Simulation summary

Crystal	Symmetry	Case	expt.	Method	Result
Ti5Al2C3 MAX phase	-	+1.5% biaxial strain in the (0001) plane	unstrained Ti5Al2C3 (R-3m): a = 3.064, c = 48.23 Å (powder, X-ray diffraction)	r²SCAN	a 3.113 Å; unit-cell parameter c 48.18 Å; calculated density 4.058 g/cm3; mean distance to the closest neighbouring atom 2.272 Å; d_min(Ti–first shell) 2.088 Å; maximum first-shell Ti–neighbour separation r_max 2.212 Å
NiNbS4	P-6m2	-	-	PBE+D3(BJ)	a 3.368 Å; unit-cell parameter c 10.76 Å; calculated density 4.398 g/cm3; mean distance to the closest neighbouring atom 2.349 Å; d_min(Ni–first shell) 2.236 Å; maximum first-shell Ni–neighbour separation r_max 2.236 Å
Nb2CN	P3m1, #156	+2.4% uniaxial strain along [1-100]	-	GGA-PBEsol	a 3.311 Å; unit-cell parameter c 5.745 Å; calculated density 6.574 g/cm3; mean distance to the closest neighbouring atom 2.017 Å; d_min(N–first shell) 2.015 Å; maximum first-shell N–neighbour separation r_max 2.093 Å
Ca2Co2Ga	C2/c	-	-	GGA-PBE	a 9.213 Å; b-axis lattice constant 5.678 Å; unit-cell parameter c 7.593 Å; interaxial angle β in the conventional cell 101.8 deg
Hf2ZrTiO8	Pm	-0.8% uniaxial strain along [010]	-	GGA-PBEsol	a 5.325 Å; b-axis lattice constant 3.365 Å; unit-cell parameter c 7.604 Å; calculated density 7.859 g/cm3; mean distance to the closest neighbouring atom 2.022 Å; d_min(Ti–first shell) 1.950 Å
KAu3S2	C2/m, #12	-1.5% biaxial strain in the (001) plane	-	GGA-PBE	a 18.98 Å; b-axis lattice constant 4.385 Å; unit-cell parameter c 8.782 Å; calculated density 6.969 g/cm3; mean distance to the closest neighbouring atom 2.483 Å; d_min(K–first shell) 3.246 Å
PtOTe	P3m1, #156	-	-	GGA-PBEsol	a 3.628 Å; unit-cell parameter c 4.204 Å; calculated density 11.73 g/cm3; mean distance to the closest neighbouring atom 2.402 Å
Ge2AsP	-	sheet	-	GGA-PBE	a 3.735 Å; b-axis lattice constant 21.83 Å; mean distance to the closest neighbouring atom 2.415 Å; thickness d from the bottommost to the topmost atom 5.039 Å; d_min(As–first shell) 2.467 Å; maximum first-shell As–neighbour separation r_max 2.506 Å
ordered Sn0.5Ge0.5OS	Cmmm, #65	-	-	GGA-PBE	a 6.667 Å; b-axis lattice constant 8.427 Å; unit-cell parameter c 3.405 Å; calculated density 4.991 g/cm3; mean distance to the closest neighbouring atom 2.150 Å; d_min(Ge–first shell) 2.032 Å
HfSnCl8	P2	-4.5% uniaxial strain along [100]	-	PBE+D3(BJ)	a 5.910 Å; b-axis lattice constant 7.554 Å; unit-cell parameter c 6.206 Å; calculated density 3.594 g/cm3; mean distance to the closest neighbouring atom 2.381 Å; d_min(Hf–first shell) 2.316 Å
CuSeO4	Cmcm, #63	+1.5% uniaxial strain along [100]	-	GGA-PBEsol	a 5.578 Å; b-axis lattice constant 7.987 Å; unit-cell parameter c 6.449 Å; calculated density 4.774 g/cm3; mean distance to the closest neighbouring atom 1.721 Å; d_min(O–first shell) 1.663 Å
Zr2TiN3	P21/m, #11	-	-	GGA-PBEsol	a 5.448 Å; b-axis lattice constant 3.151 Å; unit-cell parameter c 7.699 Å; calculated density 6.844 g/cm3; mean distance to the closest neighbouring atom 2.183 Å; interaxial angle β in the conventional cell 90.06 deg
MgNi2O3	P-3m1, #164	-	-	GGA-PBEsol	a 2.971 Å; unit-cell parameter c 7.113 Å; calculated density 5.793 g/cm3; mean distance to the closest neighbouring atom 2.084 Å; d_min(Mg–first shell) 2.084 Å; maximum first-shell Mg–neighbour separation r_max 2.084 Å
C49 TiSi2	Cmcm, #63	-0.75% biaxial strain in the (001) plane	TiSi2 (Cmcm): a = 3.55, b = 13.49, c = 3.55 Å (film, X-ray diffraction, on the paper's own axes); unstrained TiSi2 (C49, Cmcm): density 3.85 g/cm³ (X-ray)	GGA-PBEsol	a 3.490 Å; b-axis lattice constant 13.25 Å; unit-cell parameter c 3.571 Å; calculated density 4.184 g/cm3; mean distance to the closest neighbouring atom 2.483 Å; d_min(Si–first shell) 2.394 Å
NiAs-type TiTe	P63/mmc	-	a = 3.842, c = 6.403 Å (hexagonal)	GGA-PBE	a 3.672 Å; unit-cell parameter c 7.275 Å; calculated density 6.858 g/cm3; mean distance to the closest neighbouring atom 2.794 Å; shortest interatomic distance involving Ti 2.794 Å
Sc2Ge2Te5	P-3m1	-1.2% biaxial strain in the (0001) plane	-	rev-vdW-DF2	a 4.119 Å; unit-cell parameter c 17.21 Å; calculated density 5.735 g/cm3; mean distance to the closest neighbouring atom 2.905 Å; d_min(Sc–first shell) 2.834 Å; maximum first-shell Sc–neighbour separation r_max 3.052 Å